DFT results

Crystal	Symmetry	System	Method	Remark	V/N [A^3/atom]	experiment
IrRu₄W	Amm2, #38	-2.4% uniaxial strain along [100]	DFT-PBEsol	-	14	-
NbAl	R-3m	-	DFT-PBE	-	17	-
SnSiGe2	R3m	-1.6% uniaxial strain along [0001]	DFT-PBE	-	26	-
C₄Ge₄Si₅Sn₃	P3m1, #156	at 10 GPa	PET-OMAD-S (machine-learned potential)	-	16	-
MoS₆Se₂W₃	P3m1, #156	-1.5% uniaxial strain along [11-20]	MACE-MPA-0+D3(BJ) (machine-learned potential)	-	18	-
AsGaInP	Pm, #6	+1.2% biaxial strain in the (100) plane	optB88-vdW	-	26	-
Mn₂SeTe	P-6m2, #187	-	DFT (LDA)	-	19	-
Mg₂O₅Zn₃	Imm2, #44	+3% biaxial strain in the (010) plane	rigid-ion Morse (force field)	-	12	-
Al₃GaSb₄	P-43m, #215	at 6 GPa	DFT-PBE	-	27	-
Al₃In₅N₈	C2/m, #12	+0.5% biaxial strain in the (010) plane	DFT-PBEsol	-	11	-
rock salt cesium chloride	Fm-3m, #225	-	DFT-PBEsol	-	41	volume = 43.24 Å³/atom (diffraction)
Pb3ZrTi2O9	Pmm2	-	DFT-r2SCAN	-	14	-
Mg14SiBi	Amm2	+1.5% biaxial strain in the (001) plane	PET-OMAD-S (machine-learned potential)	-	23	-
orthorhombic NiGe	Pnma	-	PET-OMat-S (machine-learned potential)	-	14	volume = 13.40 Å³/atom (diffraction)
N₃NbTa₅	Cm, #8	-1% biaxial strain in the (001) plane	DFT-r2SCAN	-	13	-
hcp cadmium	-	-3% biaxial strain in the (0001) plane	DFT-PBEsol	doubtful: the k-mesh, or the interpolation on it, may be too coarse	20	unstrained Cd (P63/mmc): volume = 21.59 Å³/atom (diffraction)
ClFPb	P6₃/mmc, #194	-1% uniaxial strain along [0001]	PET-MAD-S 1.6 (machine-learned potential)	-	21	unstrained ClFPb (P4/nmm): volume = 20.40 Å³/atom (diffraction)
NbSSe	R3m, #160	+0.8% biaxial strain in the (0001) plane	GFN1-xTB (tight binding)	-	17	-
ClCsO₃	Pnma, #62	+3.6% biaxial strain in the (001) plane	PET-OMat-S (machine-learned potential)	-	25	unstrained ClCsO3 (R3m): volume = 19.67 Å³/atom (298 K, diffraction)
As₇In₈P	I-42m, #121	at 1 GPa	MACE-MPA-0+D3(BJ) (machine-learned potential)	-	28	-
Cd2SeTe	R3m	-1.5% biaxial strain in the (0001) plane	DFT-PBEsol	-	31	-
Ge₂La₂Mg	P4/mbm, #127	-1% uniaxial strain along [110]	PET-OMat-S (machine-learned potential)	-	26	-
face-centered cubic tin	-	-	GFN1-xTB (tight binding)	-	20	Sn (I41/amd): volume = 27.05 Å³/atom (diffraction)
cubic barium titanate	Pm-3m, #221	+2% uniaxial strain along [001]	rigid-ion Morse (force field)	-	13	unstrained BaTiO3 (Pm-3m): volume = 12.86 Å³/atom (diffraction)